When Zn3NCl2I (Pm, no. 6) is calculated with vdW-DF3-opt2, the volume is 21.4 Å³ per atom.
We ran HSE03 on Hf3BN2 (Immm, no. 71) (-1.5% equibiaxial strain in (001)) and found that its calculated band gap is 0.00 eV.
When ZrNbMo (P3m1, no. 156) is calculated with PET-OMAD-S (machine-learned potential), the lowest optical phonon at the zone centre (negative if imaginary) is 139.7 cm⁻¹.
We ran PET-OMat-S (machine-learned potential) on Hf2NbInC (P4/mmm, no. 123) and found that its elastic constant C44 is 42.64 GPa, its Poisson's ratio (Hill average) is 0.339, its longitudinal speed of sound in a polycrystal is 4.500 km/s, its transverse speed of sound in a polycrystal is 2.221 km/s and its elastic Debye temperature is 283.8 K.
When unstrained BiFeO3 (R3c) is measured, the ordered moment is 3.8 μB (for Fe, approximate). When rhombohedral BFO (R3c, no. 161) (uniaxial strain ∥ [0001]: -0.5%) is calculated with DD-PBE0, the calculated smallest direct gap is 2.051 eV and the largest spin moment on one atom is 3.887 μB.
When KBe2BO3F2 (R32, no. 155) (-2.25% equibiaxial strain in (10-10)) is calculated with r2SCAN (remark: without LO-TO splitting), the highest zone-center phonon is 1340 cm⁻¹.
We ran HSE06 on calcium tin oxide (CaSnO3) (R-3, no. 148) (-1% equibiaxial strain in (0001)) and found that its calculated smallest direct gap is 5.228 eV.
When TiZn3 (P6_3/mmc, no. 194) is calculated with vdW-DF-cx, the density of states within about 0.2 eV of the Fermi level is 0.508 states/eV per atom.
As measured, GaN (P63mc) has a volume of 11.52 Å³/atom (diffraction). We ran PBEsol+D3 on α-gallium(III) nitride and found that its volume is 11.3 Å³ per atom.
When WRu2Zn (P4/mmm, no. 123) is calculated with r2SCAN+D3(BJ)-ATM+SOC, the density of states within about 0.2 eV of the Fermi level is 0.485 states/eV per atom and the mean Fermi velocity is 3.915 10⁵ m/s.
We ran r2SCAN on InCuHfSe3 (Cmcm, no. 63) and found that its volume is 23.2 Å³ per atom.
We ran r2SCAN on MgY4Se7 (Cm) (+3% uniaxial strain along [010]) (remark: doubtful: the cells may differ in a second way, such as a distortion that only some of them made, so their differences needn't come from the stated change) and found that its mean electronic relative permittivity is 7.159.
We ran vdW-DF3-opt1 on B3N2P (I-4m2, no. 119) (3 GPa) and found that its volume is 7.6 Å³ per atom.
We ran GAM on Hg2Cd4SeTe5 (P3m1, no. 156) (remark: without LO-TO splitting) and found that its highest zone-center phonon is 143 cm⁻¹.
When TaAu (P4/mmm, no. 123) is calculated with WC, the lowest optical phonon at the zone centre (negative if imaginary) is 109.6 cm⁻¹.
When BaPt2Zn2 (I4/mmm, no. 139) is calculated with SevenNet-0 (machine-learned potential), the bulk modulus is 83 GPa.
When K2InF5 (P4/mmm, no. 123) is calculated with optB88-vdW, the volume is 19.7 Å³ per atom.
We ran PBEsol+U on ordered Cs1.5Rb0.5AuP (Pm, no. 6) and found that its calculated band gap is 0.64 eV.
When BaSrSc2Se6 (Cm) is calculated with PBEsol, the calculated band gap is 1.46 eV.
When Au2Cu2In (C2/m, no. 12) is calculated with r2SCAN, the density of states within about 0.2 eV of the Fermi level is 0.280 states/eV per atom and the resistivity times mean free path, ρλ (mean over directions) is 9.042 10⁻¹⁶ Ω m².
We ran PBEsol on Ta2Cu3IrAl2 (P4mm, no. 99) and found that its formation energy is -0.29 eV per atom.
We ran r2SCAN on MgYZn2In (F222, no. 22) and found that its volume is 20.8 Å³ per atom.
We ran PBEsol+U on Cs3VO2S2 (Imm2) and found that its hole mass (harmonic mean over directions) is 2.944 m_e.
We ran PBEsol on Mg3BeSe2Te2 (R3m) and found that its electron effective mass is 0.19 electron masses.